Relaxed structures from a DFT study of Zr on C's site in Si2CN4 (Aea2)

They can include metastable forms and reference structures, such as a clean host or a free molecule. Learned potentials proposed many of the starting structures, and made any amorphous part.

A periodic cell (C23N96Si48Zr, charge -1, atomic moments summing to 0.6 μB), relaxed in r2SCAN with forces of up to 0.16 eV/Å left:
168
Lattice="0 -13.9259 0 0 0 -14.5487 10.9346 -6.963 -7.2743" pbc="T T T"
N 10.692 -19.358 -21.446
N 10.217 -16.685 -21.049
Si 7.684 -18.073 -19.387
Si 8.764 -9.753 -19.427
Si 10.351 -16.607 -19.343
N 8.372 -8.144 -19.099
C 8.221 -6.948 -19.127
N 8.036 -5.76 -19.063
C 10.917 -13.867 -18.964
N 10.682 -15.04 -18.795
N 7.526 -10.735 -18.673
N 10.267 -10.124 -18.66
N 8.849 -17.068 -18.618
Si 7.673 -11.114 -17.002
Si 4.893 -9.85 -16.985
Si 10.418 -9.793 -16.983
Si 5.992 -4.196 -16.972
Si 8.696 -16.757 -16.938
N 7.99 -12.758 -16.758
C 10.915 -6.975 -16.757
C 8.152 -13.953 -16.712
N 5.137 -8.193 -16.732
N 10.759 -8.169 -16.664
C 5.384 -7.012 -16.749
N 5.618 -5.828 -16.711
N 8.295 -15.145 -16.603
N 7.5 -17.768 -16.211
N 10.213 -17.129 -16.203
N 6.165 -10.739 -16.235
N 3.413 -10.329 -16.217
N 8.907 -10.188 -16.232
N 4.795 -3.194 -16.222
Si 5.986 -11.112 -14.558
Si 3.233 -9.79 -14.572
Si 8.742 -9.827 -14.558
Si 2.232 -4.108 -14.553
N 0.099 -1.247 -14.605
Si 7.657 -18.117 -14.535
Si 4.961 -16.76 -14.539
Si 10.379 -16.776 -14.533
Si 0.372 -10.915 -14.474
N 2.923 -8.127 -14.49
C 2.822 -6.925 -14.456
N 2.746 -5.722 -14.387
N 10.768 -15.155 -14.264
N 5.395 -15.142 -14.31
C 5.494 -13.941 -14.34
N 5.595 -12.739 -14.321
N 8.384 -8.197 -14.302
C 8.207 -7.006 -14.312
N 8.033 -5.814 -14.262
N 6.148 -17.757 -13.781
N 8.867 -17.14 -13.789
N 7.506 -10.774 -13.808
N 1.97 -10.628 -13.792
N 4.752 -10.155 -13.812
N 10.258 -10.192 -13.813
N 0.703 -3.875 -13.815
N 3.438 -3.127 -13.791
Si 2.122 -11.081 -12.155
Si 8.69 -16.762 -12.118
Si 7.669 -11.108 -12.122
Si 4.902 -9.816 -12.129
Si 10.421 -9.825 -12.141
Si 6.002 -4.182 -12.097
Si 0.561 -4.12 -12.137
Si 3.297 -2.772 -12.113
N 8.255 -15.137 -11.914
C 2.713 -13.896 -11.91
C 8.17 -13.934 -11.9
N 2.473 -12.717 -11.935
N 5.264 -8.187 -11.865
N 10.887 -8.197 -11.926
C 5.44 -6.995 -11.871
C 10.909 -6.991 -11.918
N 2.985 -15.07 -11.807
N 8.082 -12.73 -11.837
N 5.601 -5.801 -11.83
N 0.216 -5.729 -11.768
N 7.522 -17.771 -11.352
N 10.221 -17.072 -11.373
N 6.137 -10.774 -11.388
N 0.64 -10.669 -11.372
N 3.39 -10.177 -11.376
N 8.884 -10.107 -11.408
N 2.072 -3.741 -11.381
N 4.807 -3.18 -11.365
Si 7.733 -18.155 -9.662
Si 4.987 -16.779 -9.684
Si 10.322 -16.648 -9.7
Si 0.491 -11.104 -9.72
Si 6.001 -11.106 -9.7
Si 3.229 -9.812 -9.705
Si 8.781 -9.737 -9.71
C 8.081 -7 -9.662
Si 2.23 -4.148 -9.721
N 10.502 -14.988 -9.507
N 0.136 -12.743 -9.503
C 2.736 -6.98 -9.488
N 2.602 -5.781 -9.479
N 5.376 -15.151 -9.399
C 5.543 -13.956 -9.443
N 5.718 -12.76 -9.427
N 2.872 -8.178 -9.437
N 8.789 -8.054 -9.39
N 8.406 -5.773 -9.346
N 7.48 -10.619 -8.967
N 10.207 -10.348 -8.971
N 0.713 -3.794 -8.962
N 3.454 -3.2 -8.953
N 6.173 -17.811 -8.95
N 8.837 -17.038 -8.93
N 2.004 -10.768 -8.945
N 4.735 -10.193 -8.949
Zr 10.581 -20.585 -8.357
Si 8.666 -16.621 -7.26
Si 2.162 -11.152 -7.275
Si 7.701 -11.018 -7.304
Si 4.898 -9.81 -7.277
Si 10.486 -9.75 -7.332
Si 0.554 -4.178 -7.294
Si 6.039 -4.187 -7.262
Si 3.291 -2.858 -7.281
N 8.017 -15.062 -7.07
C 8.068 -13.855 -7.109
N 8.094 -12.651 -7.094
N 2.922 -15.158 -7.005
C 2.716 -13.972 -7.045
N 2.505 -12.785 -7.019
N 5.199 -8.169 -7.023
C 0.008 -7 -7.047
C 5.453 -6.99 -7.016
N 0.186 -5.808 -7.045
N 5.696 -5.812 -6.942
N 7.535 -17.702 -6.506
N 0.657 -10.787 -6.503
N 6.164 -10.722 -6.54
N 3.392 -10.21 -6.512
N 8.926 -10.088 -6.547
N 2.067 -3.822 -6.536
N 4.801 -3.22 -6.53
Si 4.956 -16.771 -4.86
Si 6.016 -11.111 -4.875
Si 2.229 -4.194 -4.862
Si 0.474 -11.133 -4.827
Si 3.221 -9.86 -4.833
N 5.328 -15.14 -4.603
C 5.495 -13.946 -4.649
N 5.655 -12.751 -4.636
N 2.79 -8.239 -4.553
C 2.722 -7.032 -4.623
N 2.651 -5.826 -4.643
N 0.005 -12.747 -4.541
N 6.151 -17.74 -4.091
N 2.016 -10.867 -4.074
N 4.757 -10.192 -4.112
N 0.706 -3.839 -4.122
N 3.432 -3.193 -4.11
Si 2.062 -11.142 -2.368
Si 0.581 -4.167 -2.43
Si 3.305 -2.797 -2.441
N 3.063 -15.015 -2.273
C 2.527 -13.953 -2.158
C 0.056 -6.927 -2.219
N 0.554 -5.833 -2.162
N 1.914 -12.883 -2.011
N 2.056 -3.661 -1.669
N 0.639 -10.543 -1.644

A periodic cell (C23N96Si48Zr, charge +1, atomic moments summing to 0.7 μB), relaxed in r2SCAN:
168
Lattice="0 -13.9259 0 0 0 -14.5487 10.9346 -6.963 -7.2743" pbc="T T T"
N 10.737 -19.536 -21.339
N 10.242 -16.923 -21.089
Zr 10.933 -6.963 -20.013
Si 8.815 -9.716 -19.451
Si 7.603 -17.991 -19.387
Si 10.361 -16.694 -19.397
N 8.863 -7.945 -19.305
C 8.256 -6.869 -19.193
N 7.833 -5.761 -19.066
N 10.672 -15.099 -18.979
N 7.516 -10.514 -18.664
N 10.292 -10.151 -18.671
N 8.869 -17.121 -18.635
Si 8.7 -16.693 -16.965
Si 7.691 -11.019 -17.016
Si 10.453 -9.814 -16.982
Si 4.923 -9.748 -16.983
Si 5.969 -4.094 -16.969
N 8.105 -12.656 -16.886
C 8.207 -13.858 -16.834
N 10.915 -8.169 -16.846
C 5.444 -6.923 -16.76
N 5.602 -5.728 -16.754
N 8.314 -15.059 -16.743
N 5.298 -8.12 -16.717
N 6.173 -10.707 -16.253
N 7.49 -17.67 -16.224
N 10.218 -17.067 -16.219
N 3.412 -10.125 -16.236
N 8.926 -10.092 -16.237
N 4.764 -3.142 -16.205
Si 7.664 -18.065 -14.558
Si 0.442 -11.072 -14.554
Si 6.019 -11.117 -14.586
Si 3.249 -9.816 -14.554
Si 2.235 -4.203 -14.562
Si 4.942 -16.752 -14.527
Si 10.382 -16.732 -14.532
Si 8.75 -9.771 -14.549
N 5.676 -12.758 -14.376
N 10.757 -15.114 -14.259
C 5.504 -13.949 -14.325
C 10.933 -13.923 -14.289
N 8.374 -8.149 -14.287
C 2.79 -7.005 -14.313
C 8.223 -6.953 -14.334
N 2.733 -5.802 -14.344
N 8.082 -5.758 -14.334
N 5.332 -15.139 -14.208
N 2.857 -8.207 -14.219
N 0.196 -1.352 -14.065
N 6.146 -17.758 -13.797
N 8.866 -17.093 -13.796
N 2.012 -10.793 -13.834
N 7.526 -10.747 -13.821
N 4.769 -10.201 -13.819
N 10.265 -10.132 -13.807
N 0.69 -3.966 -13.816
N 3.415 -3.187 -13.789
Si 2.117 -11.172 -12.175
Si 8.712 -16.761 -12.112
Si 7.686 -11.125 -12.142
Si 4.912 -9.877 -12.139
Si 10.409 -9.779 -12.124
Si 0.571 -4.195 -12.124
Si 6.027 -4.24 -12.126
Si 3.329 -2.897 -12.113
N 2.068 -12.943 -12.029
C 2.676 -14.019 -11.918
C 8.19 -13.951 -11.892
N 8.062 -12.753 -11.914
N 10.748 -8.151 -11.854
C 5.424 -7.057 -11.889
C 10.933 -6.961 -11.881
N 5.688 -5.88 -11.893
N 3.1 -15.126 -11.791
N 8.313 -15.148 -11.809
N 5.15 -8.232 -11.828
C 0 -6.963 -11.751
N 0.262 -5.79 -11.707
N 7.525 -17.772 -11.37
N 10.236 -17.104 -11.38
N 6.165 -10.789 -11.39
N 0.639 -10.739 -11.394
N 3.416 -10.373 -11.389
N 8.895 -10.156 -11.38
N 2.062 -3.766 -11.361
N 4.811 -3.281 -11.361
Si 7.684 -18.099 -9.684
Si 4.964 -16.792 -9.696
Si 10.389 -16.736 -9.708
Si 0.479 -11.072 -9.705
Si 6.009 -11.138 -9.71
Si 3.242 -9.866 -9.741
Si 8.746 -9.79 -9.702
Si 2.232 -4.193 -9.691
N 0.019 -12.716 -9.557
N 2.83 -8.229 -9.611
C 2.725 -7.027 -9.559
N 5.333 -15.159 -9.482
C 5.488 -13.964 -9.488
C 0 -13.924 -9.53
C 10.933 -13.924 -9.477
N 2.616 -5.826 -9.468
N 10.777 -15.119 -9.444
N 5.631 -12.766 -9.444
N 8.365 -8.174 -9.417
C 8.224 -6.977 -9.437
N 8.071 -5.783 -9.395
N 2.006 -10.792 -8.961
N 7.52 -10.762 -8.962
N 4.76 -10.179 -8.979
N 10.269 -10.135 -8.958
N 3.443 -3.215 -8.951
N 6.168 -17.745 -8.931
N 8.877 -17.091 -8.948
N 0.714 -3.817 -8.945
Si 8.697 -16.684 -7.287
Si 2.182 -11.114 -7.273
Si 7.683 -11.072 -7.28
Si 4.913 -9.77 -7.312
Si 10.49 -9.815 -7.281
Si 0.55 -4.152 -7.259
Si 5.991 -4.135 -7.252
Si 3.269 -2.82 -7.284
N 2.853 -15.127 -7.06
N 8.199 -15.086 -7.066
C 2.71 -13.931 -7.059
N 5.257 -8.129 -7.101
C 8.142 -13.882 -7.038
N 2.557 -12.736 -7.011
C 5.429 -6.937 -7.05
N 0.174 -5.769 -6.985
N 8.075 -12.681 -6.946
N 5.6 -5.748 -6.933
N 8.92 -10.095 -6.561
N 7.517 -17.701 -6.515
N 0.667 -10.752 -6.532
N 6.163 -10.687 -6.545
N 3.407 -10.138 -6.546
N 2.066 -3.791 -6.522
N 4.787 -3.128 -6.523
Si 4.906 -16.647 -4.852
Si 6.02 -11.01 -4.864
Si 3.246 -9.76 -4.867
Si 0.522 -11.106 -4.849
Si 2.22 -4.124 -4.839
N 5.248 -15.008 -4.619
C 5.509 -13.83 -4.614
N 0.184 -12.733 -4.579
N 5.78 -12.654 -4.552
N 2.873 -8.132 -4.639
C 2.743 -6.934 -4.617
N 2.617 -5.737 -4.536
N 6.121 -17.608 -4.086
N 2.036 -10.728 -4.105
N 4.767 -10.097 -4.115
N 0.696 -3.781 -4.107
N 3.407 -3.114 -4.096
Si 2.186 -11.097 -2.427
Si 0.543 -4.149 -2.434
Si 3.248 -2.787 -2.41
C 2.709 -13.909 -2.163
N 0.155 -5.767 -2.172
N 2.863 -15.103 -2.121
N 2.566 -12.713 -2.144
N 0.663 -10.751 -1.683
N 2.055 -3.795 -1.675

A periodic cell (C11N48Si24Zr), relaxed in r2SCAN with forces of up to 0.23 eV/Å left:
84
Lattice="10.9346 0 0 5.4673 -6.963 -7.2743 5.4673 6.963 -7.2743" pbc="T T T"
C 16.393 -0.015 -14.303
N 13.167 1.038 -12.305
C 13.571 -0.079 -11.963
C 19.087 -0.046 -11.835
N 18.944 1.151 -11.845
N 13.914 -1.199 -11.725
N 19.2 -1.247 -11.744
Si 13.144 -4.186 -9.68
Si 7.586 -4.116 -9.652
Si 10.402 -2.864 -9.7
Si 15.807 -2.737 -9.721
Si 11.434 2.797 -9.696
Si 16.923 2.851 -9.682
Si 8.73 4.141 -9.705
Si 14.171 4.08 -9.704
N 15.961 -1.07 -9.555
C 10.903 -0.037 -9.47
C 16.352 0.065 -9.487
N 11.093 1.156 -9.479
N 10.719 -1.227 -9.409
N 16.725 1.205 -9.375
N 11.622 -3.821 -8.94
N 17.092 -3.522 -8.938
N 8.906 -3.28 -8.942
N 14.33 -3.176 -8.938
N 12.94 3.152 -8.933
N 7.479 3.289 -8.921
N 15.665 3.74 -8.938
N 10.218 3.759 -8.927
Si 11.463 -4.159 -7.264
Si 5.832 -3.925 -7.276
Si 8.721 -2.814 -7.291
Si 14.116 -2.739 -7.274
Si 7.645 2.815 -7.267
Si 13.145 2.841 -7.251
Si 10.387 4.12 -7.249
Si 15.932 4.163 -7.25
Zr 6.645 -6.656 -7.064
N 16.145 -5.444 -7.083
N 8.373 -1.176 -7.113
N 13.465 -1.178 -7.132
C 8.291 0.027 -7.142
C 13.526 0.027 -7.07
N 8.234 1.232 -7.127
N 11.062 -5.781 -6.976
N 13.563 1.228 -6.953
N 5.734 5.616 -7.026
N 10.749 5.755 -7.022
N 7.442 -3.704 -6.552
N 12.977 -3.802 -6.515
N 10.221 -3.206 -6.523
N 15.671 -2.804 -6.516
N 6.103 2.964 -6.528
N 11.607 3.157 -6.501
N 8.846 3.825 -6.508
N 14.352 3.833 -6.521
Si 7.571 -4.164 -4.91
Si 13.125 -4.184 -4.848
Si 10.352 -2.889 -4.84
Si 4.894 -2.748 -4.812
Si 5.986 2.77 -4.838
Si 11.464 2.756 -4.831
Si 8.733 4.093 -4.825
Si 14.192 4.125 -4.836
C 10.834 -0.056 -4.596
N 11.079 1.127 -4.587
N 10.579 -1.235 -4.547
C 5.452 -0.007 -4.387
N 5.617 1.184 -4.391
N 5.28 -1.197 -4.281
N 6.102 -3.792 -4.105
N 11.612 -3.796 -4.096
N 8.861 -3.379 -4.091
N 3.391 -3.197 -4.092
N 13 3.07 -4.083
N 7.503 3.162 -4.088
N 10.247 3.748 -4.098
N 4.782 3.774 -4.103
N 8.294 -1.248 -2.305
N 3.003 -1.109 -2.307
C 8.185 -0.048 -2.253
C 2.623 0.014 -2.161
N 8.052 1.15 -2.179
N 2.174 1.134 -1.855

A periodic cell (C11N48Si24Zr), relaxed in r2SCAN with forces of up to 0.17 eV/Å left:
84
Lattice="10.9346 0 0 5.4673 -6.963 -7.2743 5.4673 6.963 -7.2743" pbc="T T T"
C 16.315 0.088 -14.268
N 19.36 -1.147 -12.04
C 19.209 0.044 -11.965
N 13.758 -1.156 -11.796
C 13.621 0.043 -11.809
N 19.046 1.236 -11.833
N 13.506 1.246 -11.739
Si 13.091 -4.146 -9.677
Si 7.697 -3.98 -9.728
Si 15.839 -2.811 -9.697
Si 10.419 -2.72 -9.71
Si 16.966 2.743 -9.699
Si 11.399 2.95 -9.683
Si 8.642 4.241 -9.671
Si 14.247 4.161 -9.639
N 10.772 -1.071 -9.512
C 16.376 -0.031 -9.459
C 10.892 0.13 -9.476
N 15.947 -1.152 -9.421
N 16.8 1.096 -9.44
N 11.006 1.331 -9.38
N 17.159 -3.609 -8.962
N 11.617 -3.689 -8.92
N 14.371 -3.304 -8.927
N 8.919 -3.082 -8.927
N 7.5 3.203 -8.915
N 12.913 3.341 -8.928
N 15.711 3.618 -8.922
N 10.192 3.977 -8.944
N 5.64 -5.814 -7.501
Si 5.986 -4.218 -7.322
Si 14.202 -2.864 -7.269
Si 7.706 2.755 -7.252
Si 13.06 2.795 -7.291
Si 11.426 -4.061 -7.247
Si 8.693 -2.786 -7.236
C 13.565 -0.051 -7.157
N 13.284 1.122 -7.216
Si 15.925 3.873 -7.185
Si 10.342 4.236 -7.238
N 13.825 -1.224 -7.061
C 8.313 0.014 -7.055
N 8.404 1.216 -7.123
N 10.972 -5.677 -7.025
N 8.244 -1.184 -6.926
N 10.715 5.853 -6.91
N 5.507 5.387 -6.795
N 7.509 -3.806 -6.509
N 12.952 -3.777 -6.504
N 15.701 -3.223 -6.515
N 10.237 -3.065 -6.483
N 6.152 2.764 -6.495
N 11.565 3.229 -6.53
N 14.358 3.577 -6.505
N 8.821 3.852 -6.505
Si 4.898 -2.804 -4.866
Si 14.243 4.17 -4.906
Si 7.644 -4.107 -4.821
Si 13.131 -4.126 -4.831
Si 10.396 -2.767 -4.797
Si 5.989 2.731 -4.783
Si 11.455 2.9 -4.848
Si 8.676 4.191 -4.826
N 5.253 -1.168 -4.654
C 10.989 0.041 -4.551
N 11.154 1.234 -4.581
C 5.432 0.006 -4.48
N 10.846 -1.159 -4.4
N 5.602 1.177 -4.231
N 11.599 -3.796 -4.09
N 6.124 -3.721 -4.083
N 3.368 -3.085 -4.075
N 8.853 -3.078 -4.064
N 7.509 3.157 -4.076
N 12.966 3.303 -4.118
N 4.786 3.786 -4.091
N 10.209 3.818 -4.103
N 2.693 1.303 -2.339
C 2.666 0.112 -2.245
N 7.839 1.113 -2.153
N 2.503 -1.11 -2.068
C 8.327 0.027 -2.088
N 8.901 -1.07 -1.962
Zr 11.111 -0.54 -1.08

A periodic cell (C11N48Si24Zr), relaxed in r2SCAN with forces of up to 0.16 eV/Å left:
84
Lattice="10.9346 0 0 5.4673 -6.963 -7.2743 5.4673 6.963 -7.2743" pbc="T T T"
C 16.301 0.073 -14.296
N 13.587 -1.05 -12.131
N 19.347 -1.179 -12.031
C 19.162 0.008 -11.974
C 13.642 0.157 -11.874
N 18.965 1.197 -11.856
N 13.662 1.342 -11.692
Si 7.648 -4.117 -9.755
Si 13.12 -4.165 -9.686
Si 10.38 -2.853 -9.732
Si 15.858 -2.842 -9.664
Si 11.39 2.816 -9.682
Si 16.897 2.771 -9.708
Si 8.652 4.149 -9.681
N 10.723 -1.202 -9.556
Si 14.167 4.133 -9.607
C 10.835 0 -9.521
N 16.668 1.115 -9.527
C 16.441 -0.061 -9.443
N 10.942 1.201 -9.441
N 16.226 -1.239 -9.308
N 17.089 -3.837 -8.964
N 11.612 -3.768 -8.938
N 8.886 -3.241 -8.937
N 14.34 -3.206 -8.944
N 12.907 3.133 -8.935
N 7.462 3.157 -8.924
N 15.644 3.614 -8.918
N 10.182 3.844 -8.948
Si 6.102 -4.276 -7.257
Si 11.442 -4.08 -7.256
Si 14.23 -2.885 -7.261
Si 8.741 -2.771 -7.279
Si 7.65 2.738 -7.255
Si 13.007 2.717 -7.265
Si 10.31 4.205 -7.273
N 8.417 -1.12 -7.212
Si 15.853 3.892 -7.217
N 6.373 -5.886 -7.106
C 8.406 0.072 -7.12
N 11.029 -5.705 -6.981
N 13.966 -1.23 -6.976
C 13.562 -0.093 -7.03
N 13.143 1.042 -7.034
N 8.437 1.277 -6.993
N 10.58 5.853 -7.001
Zr 7.051 6.268 -7.049
N 5.418 5.393 -6.82
N 12.956 -3.773 -6.511
N 15.703 -3.369 -6.515
N 10.251 -3.088 -6.496
N 6.095 2.756 -6.522
N 11.509 3.229 -6.523
N 14.298 3.546 -6.513
N 8.73 3.936 -6.547
N 7.512 -3.583 -6.438
Si 4.912 -2.878 -4.876
Si 14.186 4.124 -4.911
Si 13.107 -4.146 -4.84
Si 7.679 -3.994 -4.799
Si 10.401 -2.727 -4.808
Si 5.973 2.685 -4.81
Si 11.379 2.918 -4.838
Si 8.632 4.23 -4.837
N 5.288 -1.238 -4.725
N 10.856 -1.109 -4.574
C 10.912 0.099 -4.574
C 5.507 -0.072 -4.535
N 10.982 1.302 -4.509
N 5.729 1.092 -4.283
N 6.132 -3.785 -4.068
N 11.591 -3.763 -4.093
N 3.377 -3.139 -4.084
N 7.469 3.221 -4.083
N 12.893 3.298 -4.112
N 4.726 3.676 -4.112
N 10.165 3.922 -4.106
N 8.872 -3.021 -4.043
N 2.685 1.177 -2.566
C 2.698 0.014 -2.311
N 8.031 1.169 -2.183
C 8.195 -0.023 -2.094
N 8.346 -1.215 -1.955
N 2.674 -1.177 -1.939

A periodic cell (C11N48Si24Zr, charge -2), relaxed in r2SCAN with forces of up to 0.21 eV/Å left:
84
Lattice="10.9346 0 0 5.4673 -6.963 -7.2743 5.4673 6.963 -7.2743" pbc="T T T"
C 16.381 0.014 -14.321
Zr 10.957 -0.217 -12.794
C 19.769 0.294 -12.197
N 19.925 -1.023 -11.986
N 13.601 -1.214 -11.887
N 18.717 1.008 -11.9
C 13.674 -0.004 -11.689
N 13.584 1.18 -11.484
Si 10.461 -2.821 -9.766
Si 14.148 4.043 -9.786
Si 13.145 -4.21 -9.716
Si 7.718 -4.07 -9.707
Si 15.894 -2.872 -9.666
N 11.024 -1.195 -9.715
Si 16.895 2.797 -9.716
Si 11.421 2.852 -9.694
Si 8.688 4.164 -9.734
C 10.985 0.009 -9.55
N 16.272 -1.241 -9.406
C 16.448 -0.042 -9.435
N 16.616 1.149 -9.382
N 10.978 1.208 -9.417
N 11.638 -3.797 -8.969
N 14.36 -3.232 -8.965
N 8.94 -3.067 -8.983
N 7.464 3.236 -8.957
N 15.641 3.711 -8.986
N 17.115 -3.86 -8.914
N 12.934 3.135 -8.937
N 10.197 3.814 -8.937
Si 11.465 -4.138 -7.287
Si 14.181 -2.866 -7.284
Si 8.863 -2.591 -7.318
N 8.932 -0.894 -7.312
Si 13.12 2.81 -7.261
Si 7.623 2.912 -7.283
Si 10.388 4.165 -7.264
Si 15.832 4.24 -7.332
Si 6.155 -4.043 -7.161
C 8.457 0.201 -7.153
N 16.252 5.826 -7.153
N 10.968 -5.746 -7.073
N 13.741 -1.23 -7.095
C 13.612 -0.03 -7.063
N 13.474 1.168 -6.981
N 10.836 5.773 -6.978
N 8.024 1.306 -6.95
N 6.105 3.187 -6.554
N 12.982 -3.847 -6.544
N 7.551 -3.239 -6.516
N 15.692 -3.167 -6.547
N 10.31 -3.116 -6.543
N 11.582 3.154 -6.521
N 14.319 3.79 -6.543
N 8.86 3.864 -6.522
N 6.415 -5.385 -6.171
Si 7.49 -4.285 -5.051
Si 13.099 -4.298 -4.856
Si 4.87 -2.862 -4.853
Si 5.999 2.765 -4.902
Si 14.252 4.283 -4.884
Si 10.349 -2.852 -4.836
Si 11.486 2.841 -4.83
Si 8.706 4.144 -4.834
C 5.407 -0.038 -4.651
N 5.102 -1.199 -4.604
N 10.695 -1.181 -4.552
C 10.946 0 -4.567
N 5.701 1.131 -4.639
N 11.201 1.189 -4.531
N 8.831 -3.284 -4.17
N 11.591 -3.809 -4.113
N 6.132 -3.706 -4.053
N 3.37 -3.257 -4.106
N 7.516 3.125 -4.121
N 12.972 3.346 -4.092
N 4.794 3.696 -4.126
N 10.229 3.788 -4.09
N 8.258 -1.275 -2.282
N 2.89 -1.142 -2.262
C 2.8 0.062 -2.289
N 2.745 1.271 -2.292
C 8.153 -0.078 -2.248
N 8.026 1.127 -2.172

A periodic cell (C11N48Si24Zr, charge -2), relaxed in r2SCAN with forces of up to 0.46 eV/Å left:
84
Lattice="10.9346 0 0 5.4673 -6.963 -7.2743 5.4673 6.963 -7.2743" pbc="T T T"
C 16.476 -0.06 -14.29
N 19.035 1.085 -11.985
N 13.739 -1.187 -11.869
C 19.108 -0.127 -11.886
C 13.602 0.007 -11.927
N 13.469 1.201 -11.914
N 19.183 -1.332 -11.821
N 15.772 -3.025 -11.374
Si 13.318 -4.262 -9.705
Si 10.507 -2.897 -9.683
Si 15.866 -2.713 -9.687
Si 11.507 2.826 -9.705
Si 16.998 2.831 -9.688
Si 8.773 4.165 -9.67
Si 14.287 4.181 -9.694
Si 7.666 -4.137 -9.626
N 10.886 -1.246 -9.453
C 11.04 -0.045 -9.501
C 16.435 0.05 -9.469
N 16.922 1.15 -9.52
N 11.192 1.156 -9.504
N 15.959 -1.05 -9.369
N 11.726 -3.912 -8.946
N 17.167 -3.525 -8.925
N 8.988 -3.235 -8.927
N 14.387 -3.154 -8.908
N 7.541 3.257 -8.912
N 12.97 3.294 -8.913
N 15.709 3.601 -8.902
N 10.267 3.735 -8.914
Zr 14.845 -6.734 -7.467
Si 5.961 -3.988 -7.267
Si 8.802 -2.813 -7.262
N 13.427 1.093 -7.296
Si 13.101 2.747 -7.269
Si 7.701 2.845 -7.252
Si 11.52 -4.18 -7.248
Si 14.208 -2.796 -7.24
Si 10.448 4.072 -7.228
Si 15.841 4.069 -7.224
N 16.201 -5.459 -7.133
N 8.457 -1.164 -7.083
C 13.49 -0.091 -7.115
C 8.316 0.033 -7.09
N 8.172 1.23 -7.064
N 11.126 -5.819 -6.958
N 10.93 5.699 -7.011
N 13.529 -1.283 -6.918
N 15.915 5.675 -6.94
N 13.076 -3.916 -6.523
N 7.534 -3.711 -6.517
N 10.325 -3.159 -6.499
N 15.763 -2.868 -6.496
N 11.593 3.038 -6.46
N 6.188 3.108 -6.492
N 8.909 3.825 -6.5
N 14.354 3.532 -6.432
Si 7.676 -4.123 -4.861
Si 13.171 -4.193 -4.827
Si 4.946 -2.76 -4.802
Si 10.423 -2.702 -4.79
Si 6.07 2.798 -4.819
Si 14.178 3.975 -4.801
Si 8.763 4.183 -4.823
Si 11.364 2.656 -4.735
N 5.764 1.162 -4.523
N 10.622 -1.104 -4.432
C 5.513 -0.01 -4.438
N 5.266 -1.181 -4.28
N 10.709 1.229 -4.268
N 6.165 -3.761 -4.103
N 11.67 -3.754 -4.093
N 3.448 -3.23 -4.065
N 8.91 -3.234 -4.084
N 7.576 3.174 -4.078
N 4.799 3.708 -4.073
C 10.215 0.055 -3.971
N 12.963 3.013 -4.047
C 9.035 0.04 -2.806
N 8.52 1.164 -2.273
N 3.014 -1.15 -2.166
N 8.739 -1.093 -2.171
C 2.711 0.017 -2.094
N 2.433 1.185 -1.963

A periodic cell (C11N48Si24Zr, charge -1, atomic moments summing to 0.6 μB), relaxed in r2SCAN with forces of up to 0.22 eV/Å left:
84
Lattice="10.9346 0 0 5.4673 -6.963 -7.2743 5.4673 6.963 -7.2743" pbc="T T T"
C 16.364 0.038 -14.334
Zr 10.834 0.067 -12.836
N 19.786 -1.01 -12.018
C 19.487 0.238 -12.017
N 13.006 1.085 -12.018
C 13.591 0.003 -11.935
N 14.052 -1.096 -11.813
N 18.568 1.09 -11.817
Si 7.664 -4.065 -9.726
Si 13.163 -4.107 -9.714
Si 10.424 -2.832 -9.74
Si 15.879 -2.778 -9.716
Si 11.411 2.891 -9.723
Si 16.877 2.878 -9.714
Si 14.17 4.15 -9.713
Si 8.665 4.175 -9.729
N 10.877 -1.181 -9.6
C 10.939 0.027 -9.558
N 11.015 1.234 -9.55
N 16.247 -1.14 -9.536
C 16.354 0.06 -9.531
N 16.435 1.262 -9.469
N 11.64 -3.766 -8.957
N 17.102 -3.703 -8.959
N 8.908 -3.122 -8.968
N 14.358 -3.119 -8.961
N 7.467 3.201 -8.961
N 12.931 3.198 -8.965
N 10.189 3.832 -8.959
N 15.675 3.838 -8.95
Si 5.896 -4.065 -7.267
Si 11.462 -4.115 -7.281
Si 8.721 -2.78 -7.291
Si 14.157 -2.747 -7.283
Si 7.657 2.808 -7.295
Si 13.122 2.862 -7.283
Si 10.369 4.183 -7.284
Si 15.941 4.155 -7.24
N 13.533 -1.176 -7.095
C 8.299 0.043 -7.094
C 13.532 0.031 -7.082
N 8.302 1.249 -7.111
N 10.99 -5.724 -7.047
N 8.325 -1.16 -7.023
N 13.502 1.235 -7.019
N 10.783 5.8 -7.02
N 5.292 -5.509 -6.846
N 5.667 5.56 -6.739
N 7.487 -3.724 -6.563
N 15.715 -2.854 -6.568
N 6.107 2.907 -6.572
N 14.346 3.814 -6.562
N 12.986 -3.8 -6.538
N 10.246 -3.122 -6.544
N 11.588 3.2 -6.546
N 8.839 3.854 -6.542
Si 13.072 -4.197 -4.851
Si 7.568 -4.115 -4.909
Si 10.347 -2.783 -4.859
Si 4.85 -2.728 -4.863
Si 6.024 2.773 -4.868
Si 11.494 2.86 -4.86
Si 8.752 4.174 -4.865
Si 14.256 4.251 -4.903
N 10.543 -1.114 -4.596
C 10.9 0.041 -4.615
N 11.25 1.199 -4.589
N 5.061 -1.118 -4.393
C 5.46 0.018 -4.445
N 5.864 1.152 -4.407
N 6.105 -3.673 -4.115
N 11.591 -3.682 -4.106
N 8.854 -3.285 -4.111
N 3.382 -3.237 -4.112
N 7.504 3.283 -4.108
N 12.979 3.345 -4.119
N 4.777 3.702 -4.114
N 10.237 3.767 -4.111
N 2.8 -1.153 -2.254
N 8.252 -1.182 -2.303
C 8.192 0.024 -2.282
C 2.693 0.051 -2.279
N 2.604 1.257 -2.277
N 8.108 1.229 -2.237
